tetragonal SnSe2 in P42/mnm, #136 | PBEsol (remark: without LO-TO splitting) | highest zone-center phonon frequency: 204 cm⁻¹
tetragonal Sn3CdO4 in P4/mmm, #123 | MACE-MPA-0 (machine-learned potential) (remark: without LO-TO splitting) | highest zone-center phonon frequency: 331 cm⁻¹
Mo3S4Se2, nanosheet, -1% biaxial strain in its plane | SevenNet-0 (machine-learned potential) (remark: without LO-TO splitting) | highest zone-center phonon frequency: 422 cm⁻¹
rock-salt HfC in Fm-3m, +2% biaxial strain in the (001) plane | PBE (remark: without LO-TO splitting) | highest zone-center phonon frequency: 459 cm⁻¹
MgZn2Te3 in Cm, +1% uniaxial strain along [100] | PBEsol (remark: without LO-TO splitting) | highest zone-center phonon frequency: 283 cm⁻¹
GaSc3O6 in R-3, at 12 GPa | PBE (remark: without LO-TO splitting) | highest zone-center phonon frequency: 698 cm⁻¹
B2 VMn | PBEsol (remark: without LO-TO splitting) | highest zone-center phonon frequency: 258 cm⁻¹
tetragonal Cd2TeSe in P-4m2, #115, -4.5% biaxial strain in the (001) plane, other dimensions held | CHGNet 0.3.0 (machine-learned potential) (remark: without LO-TO splitting) | highest zone-center phonon frequency: 147 cm⁻¹
Ir2NiSi6 in P-3m1 | PET-OMat-S (machine-learned potential) (remark: without LO-TO splitting) | highest zone-center phonon frequency: 357 cm⁻¹
hexagonal RuMo2N3 in P-6m2, #187 | PET-OMat-S (machine-learned potential) (remark: without LO-TO splitting) | highest zone-center phonon frequency: 604 cm⁻¹
Sn2GeSeTe2 in P3m1 | LDA (remark: without LO-TO splitting) | highest zone-center phonon frequency: 164 cm⁻¹
AlB2-type ZrB2 | revPBE (remark: without LO-TO splitting) | highest zone-center phonon frequency: 762 cm⁻¹
hexagonal Ga2TeSe in P-6m2, #187, at 8 GPa | PBE+D3(BJ) (remark: without LO-TO splitting) | highest zone-center phonon frequency: 336 cm⁻¹
monoclinic MgSrLi8B4O12 in P2/m, #10 | MACE-MPA-0 (machine-learned potential) (remark: without LO-TO splitting) | highest zone-center phonon frequency: 1335 cm⁻¹
rhombohedral K2ClBr in R-3m, #166 | MACE-MPA-0+D3(BJ) (machine-learned potential) (remark: without LO-TO splitting) | highest zone-center phonon frequency: 150 cm⁻¹
hexagonal Na3Sb, +3% uniaxial strain along [1-100], other dimensions held | PBEsol (remark: without LO-TO splitting) | highest zone-center phonon frequency: 202 cm⁻¹
rhombohedral GaBi2ScO6 in R3, #146 | PET-OMat-S (machine-learned potential) (remark: without LO-TO splitting) | highest zone-center phonon frequency: 637 cm⁻¹
trigonal InSc2N3 in P-3m1, #164, at 3 GPa | PBE (remark: without LO-TO splitting) | highest zone-center phonon frequency: 612 cm⁻¹
orthorhombic RuTaO4 in Cmmm, #65 | PBE (remark: without LO-TO splitting) | highest zone-center phonon frequency: 699 cm⁻¹
fluorite-type Al2Pt in Fm-3m, #225 | r2SCAN (remark: without LO-TO splitting) | highest zone-center phonon frequency: 295 cm⁻¹
tetragonal K2ClF in P4/mmm, #123 | PET-MAD-S 1.6 (machine-learned potential) (remark: without LO-TO splitting) | highest zone-center phonon frequency: 230 cm⁻¹
trigonal Ge7Sn in P3m1, #156, +3% biaxial strain in the (0001) plane | GFN1-xTB (tight binding) (remark: without LO-TO splitting) | highest zone-center phonon frequency: 249 cm⁻¹ [lab value: Ge0.875Sn0.125 (alloy, diamond cubic, biaxially strained, Fd-3m): highest zone-centre phonon 291.1 cm⁻¹ (film, 300 K, Raman spectroscopy)]
trigonal Cd2MgS2Se in P3m1, #156 | PBE (remark: without LO-TO splitting) | highest zone-center phonon frequency: 345 cm⁻¹
trigonal In6N5P in P3m1, #156 | PBEsol (remark: without LO-TO splitting) | highest zone-center phonon frequency: 552 cm⁻¹